* Al4Cu2Ru (space group Cmmm): DFT-LDA density of states within about 0.2 eV of the Fermi energy 0.285 states/eV per atom
* GaSeF (space group C2/m): DSH computed direct gap Eg,dir 3.891 eV
* V2MoGe6 (space group C222): DFT (PBEsol) elastic-constant Debye temperature TD 514.4 K
* C12H4N4S3 (space group Pna2_1), at 4.5 GPa: r2SCAN+D3(BJ) unit-cell parameter a 6.456 Å, b 18.00 Å, lattice parameter c 8.081 Å, mass density 2.124 g/cc, nearest-neighbor distance averaged over all atoms 1.299 Å, smallest first-neighbour distance of sulfur 1.603 Å; vs measured: C12H4N4S3 (Pna21): a = 7.227, b = 18.902, c = 8.36 Å (173 K, diffraction, on the paper's own axes)
* KCrTeO6 (space group P312), at 5 GPa: LAK computed VBM–CBM gap 0.74 eV
* KZn2F5 (space group Immm): PBEsol+D3 computed VBM–CBM gap 4.29 eV
* Pd2Pt2Co (space group I4/mmm): EAM (force field) volume per atom 14.0 Å^3/atom
* LiRuSi2O6 (space group R3): DFT (PBEsol) net magnetic moment μ 0.10 Bohr magnetons per atom
* CdPb6STe6 (space group R3m), biaxial ε∥ = +1%, (0001) plane: HSE06 hybrid DFT computed direct gap Eg,dir 1.031 eV
* double perovskite TaLa2NaO6, (100) in-plane biaxial strain of +2.4%, no out-of-plane cell relaxation: HSE06 hybrid DFT computed direct gap Eg,dir 5.772 eV
* NiCs2TeO6 (space group P-3m1): PET-OMAD-S (machine-learned potential) GH 14.66 GPa, Hill Young's modulus EH 38.30 GPa, second-order elastic constant C11 40.16 GPa, second-order elastic constant C12 18.36 GPa, second-order elastic constant C13 6.01 GPa, second-order elastic constant C33 211.1 GPa
* In4AlP4Sb (space group Imm2): DFT (PBEsol) (remark: doubtful: the gap is so narrow that the bands may be inverted) CBM effective mass 0.05 m_e
* CuRbF6 (space group R-3m): HSE06 hybrid DFT volume per atom 16.1 Å^3/atom
* Hf3SSeTe4 (space group P3m1), at 4 GPa: r2SCAN+D3(BJ) volume per atom 25.5 Å^3/atom
* BeLi2Si (space group F-43m): PET-OMAD-S (machine-learned potential) formation enthalpy -0.17 eV per atom
* SrCu2CdSb2 (space group P-3m1): r2SCAN+SOC volume per atom 22.8 Å^3/atom